Calculated properties

face-centered cubic titanium, at 4 GPa; DFT (r2SCAN); λ_ep 1.114; electron mean free path (EMFP) at 300 K 1.762 nm; vs experimental value: Ti (P63/mmc) at ambient pressure: electron–phonon coupling constant 0.38 (by McMillan's formula, from Tc and Debye temperature, mu* = 0.13)
fluorite-type PtIn2; DFT (r2SCAN); λ_ep 0.338; electron mean free path (EMFP) at 300 K 17.32 nm
YAl2 (space group Fd-3m); DFT (r2SCAN); λ_ep 0.351; electron mean free path (EMFP) at 300 K 7.637 nm
B2 MgAu (space group Pm-3m); DFT (r2SCAN); λ_ep 0.394; electron mean free path (EMFP) at 300 K 15.94 nm
rock-salt LaTe (space group Fm-3m); DFT (r2SCAN); λ_ep 0.497; electron mean free path (EMFP) at 300 K 4.873 nm
face-centered cubic platinum, at 5 GPa; DFT (r2SCAN); λ_ep 0.645; electron mean free path (EMFP) at 300 K 5.553 nm; vs experimental value: Pt (Fm-3m) at ambient pressure: electron–phonon coupling constant 0.6 (empirical, from tunnelling, Tc and specific heat)
rock-salt hafnium(IV) carbide; DFT (r2SCAN); λ_ep 0.189; electron mean free path (EMFP) at 300 K 24.79 nm
fluorite-type niobium dihydride; DFT-PBEsol; λ_ep 0.394; electron mean free path (EMFP) at 300 K 7.585 nm
HfRu (space group Pm-3m, #221), on the lattice of TiRu; DFT-PBEsol; λ_ep 0.136; electron mean free path (EMFP) at 300 K 47.02 nm
hexagonal close-packed zinc metal, +3% biaxial strain in the (11-20) plane; DFT-PBEsol; λ_ep 0.748; electron mean free path (EMFP) at 300 K 9.936 nm; vs experimental value: unstrained Zn (P63/mmc): electron–phonon coupling constant 0.37 (recommended thermodynamic lambda)
CaF2-type platinum dialuminide; DFT (r2SCAN); λ_ep 0.432; electron mean free path (EMFP) at 300 K 13.22 nm
TaW2Nb (space group F-43m, #216); DFT (r2SCAN); λ_ep 0.427; electron mean free path (EMFP) at 300 K 10.30 nm
LuLi (space group Pm-3m, #221), on the lattice of LuAu; DFT (r2SCAN); λ_ep 0.332; electron mean free path (EMFP) at 300 K 5.674 nm
CsCl-type YZn; DFT-PBEsol; λ_ep 0.778; electron mean free path (EMFP) at 300 K 1.969 nm
face-centered cubic metallic silver; DFT (r2SCAN); λ_ep 0.140; electron mean free path (EMFP) at 300 K 49.36 nm; vs experimental value: electron–phonon coupling constant 0.13 (recommended thermodynamic lambda)
rock-salt NbC (space group Fm-3m), at 5 GPa; DFT-PBEsol; λ_ep 0.765; electron mean free path (EMFP) at 300 K 4.430 nm; vs experimental value: NbC (rock salt, Fm-3m) at ambient pressure: electron–phonon coupling constant 0.6 (powder, by McMillan's formula, specific heat and Tc with McMillan formula)
Ta2Si (ditantalum silicide) (space group I4/mcm, #140), +3% biaxial strain in the (110) plane; DFT-PBEsol; λ_ep 0.452; electron mean free path (EMFP) at 300 K 4.143 nm
cubic Laves phase CaPd2; DFT-PBEsol; λ_ep 0.243; electron mean free path (EMFP) at 300 K 7.847 nm
Pd (space group Fm-3m), at 10 GPa; DFT-PBEsol; λ_ep 0.318; electron mean free path (EMFP) at 300 K 8.607 nm
BaSi (barium monosilicide) (space group Cmcm, #63); DFT-PBEsol (remark: doubtful); λ_ep 0.218; electron mean free path (EMFP) at 300 K 8.055 nm
cubic zirconium(III) nitride; DFT (r2SCAN); λ_ep 0.855; electron mean free path (EMFP) at 300 K 4.715 nm; vs experimental value: electron–phonon coupling constant 0.627 (by McMillan's formula from the critical temperature)
α-Zr (space group P63/mmc), +1.2% uniaxial strain along [11-20]; DFT-PBEsol (remark: doubtful: the k-mesh, or the interpolation on it, may be too coarse); λ_ep 0.724; vs experimental value: unstrained Zr (hcp, P63/mmc): electron–phonon coupling constant 0.41
rock-salt ScSb (space group Fm-3m); DFT (r2SCAN); λ_ep 0.093; electron mean free path (EMFP) at 300 K 31.17 nm
kotulskite (palladium monotelluride) (space group P63/mmc, #194); DFT (r2SCAN) (remark: doubtful); λ_ep 0.779; vs experimental value: electron–phonon coupling constant 0.7 (polycrystal, by McMillan's formula, McMillan formula from Tc and a Debye temperature of 200 K)
LiMg (space group Cmme, #67), 2 + 2 superlattice; DFT-PBEsol; λ_ep 0.300; electron mean free path (EMFP) at 300 K 16.58 nm
B2 RhAl (space group Pm-3m), at 1.5 GPa; DFT (r2SCAN); λ_ep 0.114; electron mean free path (EMFP) at 300 K 61.20 nm
AlHfC2 (space group P-6m2, #187); DFT-PBEsol (remark: doubtful); λ_ep 0.748
cubic Laves phase ZrW2, -0.5% biaxial strain in the (110) plane; DFT-PBEsol; λ_ep 0.218; electron mean free path (EMFP) at 300 K 14.12 nm
CsCl-type TiRu; DFT (r2SCAN); λ_ep 0.128; electron mean free path (EMFP) at 300 K 37.02 nm
beta-WB (space group Cmcm); DFT-PBEsol; λ_ep 0.673; electron mean free path (EMFP) at 300 K 5.961 nm
fcc aluminium, +1% uniaxial strain along [110]; DFT (r2SCAN); λ_ep 0.380; electron mean free path (EMFP) at 300 K 26.70 nm; vs experimental value: unstrained Al (Fm-3m): electron–phonon coupling constant 0.38 (by McMillan's formula, inverted McMillan formula from Tc and the Debye temperature)
L12 ScIn3; DFT-PBEsol (remark: doubtful); λ_ep 0.510